Calculated properties

When AgAlSe2 (I-42d) is measured, the volume is 23.83 Å³/atom (diffraction). DFT-PBEsol gives AgAlSe2 in P-4m2 a volume of 24.1 Å³/atom.